InTa3 (Pm-3n) / MS-PBEl / volume 18.4 Å^3/atom
Cd2YPO6 (R-3) / PBEsol / volume 11.1 Å^3/atom
L11 CuNi / CHGNet 0.3.0 (machine-learned potential) / volume 11.2 Å^3/atom
Al3BiIn3P5 (Cm) / r2SCAN+D4 / volume 24.5 Å^3/atom
ordered Mg0.25Cd0.75S0.75Se0.25 (P3m1), (0001) plane strained biaxially by -2.4% / WC / volume 24.7 Å^3/atom
BeO (F-43m), at 2 GPa / r2SCAN+D3(BJ) / volume 6.8 Å^3/atom [experimental value: BeO (P63mc) at ambient pressure: volume = 6.90 Å³/atom (diffraction)]
ordered Hf0.75Ti0.25Zn (Im-3m) / PBEsol / volume 16.7 Å^3/atom
Cu5Mg (Cmmm) / MACE-MPA-0 (machine-learned potential) / volume 12.9 Å^3/atom
V2CAl (R-3m) / optB86b-vdW / volume 12.1 Å^3/atom
BaBr6Ir (R-3m) / r2SCAN / volume 30.5 Å^3/atom
CaBi2HfO6 (R3), at 6 GPa / r2SCAN / volume 14.0 Å^3/atom
CsCl-type GaRh / HISS / volume 13.3 Å^3/atom [experimental value: volume = 13.55 Å³/atom (diffraction)]
Bi2O8ScY (P2) / PBEsol / volume 13.0 Å^3/atom
chalcostibite copper antimony disulfide, uniaxially strained by +2.4% along [100] / r2SCAN / volume 21.3 Å^3/atom [experimental value: unstrained CuSbS2 (Pnma): volume = 20.70 Å³/atom (diffraction)]
Al4N2PSb (Pm) / LDA / volume 15.7 Å^3/atom
AgCuIn2SSeTe2 (P1) / r2SCAN+D4+SOC / volume 27.8 Å^3/atom
Li2NaSb (R3m) / PBEsol / volume 24.5 Å^3/atom
IrRu3Sc6Tl2 (I4mm) / SG4 / volume 18.1 Å^3/atom
C2HfSb2Sc3 (P3m1) / r2SCAN / volume 17.8 Å^3/atom
AlZn3 (P-6m2) / HISS / volume 15.5 Å^3/atom
sulfur trioxide (Pnna) / PBEsol / volume 8.5 Å^3/atom [experimental value: SO3 (Pna21): volume = 14.34 Å³/atom (diffraction)]
AgAl2CuS2Te2 (C2) / HSE06 / volume 24.4 Å^3/atom
Cd2Fe3Si (R-3m) / vdW-DF-cx / volume 13.9 Å^3/atom
AuCs2Sb (Cmcm) / PBEsol / volume 40.3 Å^3/atom